First-principles data

Calculations on Co3PdTe8 (space group C2/m) with GGA-PBEsol yield a lattice parameter a of 10.54 angstrom, a cell parameter along the b axis of 7.629 angstrom, a c-axis lattice parameter of 8.443 angstrom, a density of 8.130 g/cc, a mean NN distance of 2.536 angstrom and a conventional unit-cell parameter β of 128.3 °.
With HSE06, we obtain for BaSrNiVO6 (space group F-43m) a net spin moment of 0.10 μB per atom.
Calculations on PbCu₄SiS₄Se₂ (space group Cm) ((001) biaxial strain, ε = -3.6%) with LDA (VWN) yield a calculated band gap of 0.00 eV.
Calculations on C₂₄H₁₈N₆ (space group P1̄) (0.5 GPa) with r2SCAN+rVV10 yield a V/N of 9.2 Å³/atom. Measurements on C24H18N6 (P-1) at ambient pressure find a volume of 10.20 Å³/atom (298 K, diffraction).
With GGA-PBEsol, we obtain for Sr3C (space group Cmme) (on the lattice of Ba3C) a calculated band gap of 0.00 eV.
Calculations on Mo₃W₂Ta (space group I4/mmm) with r²SCAN yield a V/N of 16.0 Å³/atom.
Calculations on AuCl₃ (space group P2₁/c) ((001) biaxial strain, ε = -1%) with r2SCAN+D3(BJ) yield a m_e* of 1.96 m_e.
Calculations on Cd2Hg2ZnSe3S2 (space group Cm) with r²SCAN yield a V/N of 26.4 Å³/atom.
With LDA, we obtain for Rb₂GeBr₃Cl₂I (space group P1) (remark: doubtful: it includes the strain energy of another functional's geometry) a formation energy of -1.55 eV/atom.
With HSE06+D3(BJ), we obtain for C₆H₁₄O₅ (space group C2) (6 GPa) a V/N of 6.3 Å³/atom. When C6H14O5 (C2) at ambient pressure is measured, the volume is 7.92 Å³/atom (296 K, diffraction).
Calculations on Ge₄SiC (space group P3m1) with rSCAN yield a density of electronic states g(E) within roughly 0.2 eV on either side of the Fermi level of 0.080 states/eV per atom.
Calculations on Pt₆MnCr (space group P4/mmm) with PBEsol+SOC yield a net spin moment of 0.84 μB per atom.
With HSE06, we obtain for GeO₂ (space group C2/m) (uniaxial strain ∥ [001]: +1%, transverse dimensions constant) (remark: doubtful) a direction-averaged hole mass m_h (harmonic mean) of 3.218 m_e.
With rMS-RPBEl, we obtain for HgPb₃Te₄ (space group P4/mmm) (4 GPa) (remark: doubtful) a 589 nm refractive index of 4.144 and a k at 589 nm of 4.761.
Calculations on Mo₆Ta (space group Fmmm) with r2SCAN+SOC (remark: doubtful: it includes the strain energy of another functional's geometry) yield an energy difference ΔE with respect to the I4/mmm phase of 37.70 meV per atom.
With r²SCAN, we obtain for ordered MgS₀.₆Se₀.₄ (space group Immm) (remark: doubtful: it includes the strain energy of another functional's geometry) a formation energy of -1.58 eV/atom.
With r2SCAN+D3(BJ), we obtain for Al₂ZnSe₄ (space group R3̄m) a formation energy of -0.88 eV/atom.
With r²SCAN, we obtain for K2TaNbO6 (space group Cm) (+2% uniaxial strain along [001], other dimensions held) a calculated minimum direct energy gap of 3.128 eV.
With AK13, we obtain for ordered ZnS₀.₅Se₀.₂₅Te₀.₂₅ (space group Aem2) a m_e* of 0.24 m_e.
With PET-OMat-S+D3(BJ) (machine-learned potential), we obtain for CdTe (space group R3̄m) a K_0 of 17 GPa. In the lab, CdTe (F-43m) shows a bulk modulus of 42.4 GPa.
With WC, we obtain for NaBiSTe (space group R3m) (remark: doubtful) a direction-averaged hole mass m_h (harmonic mean) of 0.626 m_e.
Calculations on ordered Sc₄Pt₂CuZn₀.₅Cd₀.₅ (space group P2/m) ((001) biaxial strain, ε = -0.8%) with r²SCAN yield a density of electronic states g(E) within roughly 0.4 eV on either side of the Fermi level of 0.578 states/eV per atom, a strain energy E_s of 1.381 meV per atom and an average in-plane stress (tensile positive) of -1.575 GPa.
Calculations on FeSbO4 (space group C2) with r²SCAN yield a maximum local spin moment of 3.973 μB.
With PBEsol+SOC, we obtain for Mn2CoSn3 (space group Cmmm) a density of electronic states g(E) within roughly 0.2 eV on either side of the Fermi level of 0.718 states/eV per atom, a maximum local spin moment of 2.201 μB and a largest absolute orbital contribution to an atom's magnetic moment of 0.049 μB.
Calculations on Au₂Ba₂Te₂Se (space group C2/m) with PET-OMat-S (machine-learned potential) yield a wavenumber of the lowest-lying optical phonon at the Brillouin zone centre (negative if imaginary) of 31.39 cm-1.
With HSE06+D3, we obtain for Mo₂ZrO₈ (space group P3̄m1) (+2% [11̄00] uniaxial strain) a calculated band gap of 4.70 eV.
Calculations on InGeSb (space group Cm) with HSE06 (remark: doubtful: it includes the strain energy of another functional's geometry) yield a formation energy of 0.14 eV/atom.
Calculations on Ga₅AlN₅As (space group P6̄m2) with r2SCAN+D3(BJ) yield a density of 5.125 g/cc, a mean NN distance of 1.978 angstrom, a lattice parameter a of 3.426 angstrom, a c-axis lattice parameter of 16.60 angstrom and a mean bond length between the Ga site and its 3 nearest neighbours of 1.978 angstrom.
Calculations on cubic GeTe (space group Fm3̄m) (8 GPa) with optB86b-vdW yield a V/N of 23.9 Å³/atom. Experimentally, GeTe (Fm-3m) at ambient pressure has a volume of 27.16 Å³/atom (diffraction).
With GGA-PBEsol, we obtain for CrSi (space group P213) (+3% biaxial strain in the (110) plane) a strain energy E_s of 27.57 meV per atom and an average in-plane stress (tensile positive) of 11.81 GPa.
With HSE06, we obtain for InAuNiPd (space group Pmmm) a calculated band gap of 0.00 eV.
With HSE06+D3(BJ), we obtain for Pt₂VHfSe₈ (space group P2/m) (without spin polarization) (remark: doubtful: it includes the strain energy of another functional's geometry) a ΔE with respect to the FM-initialized state of 884.7 meV per V atom.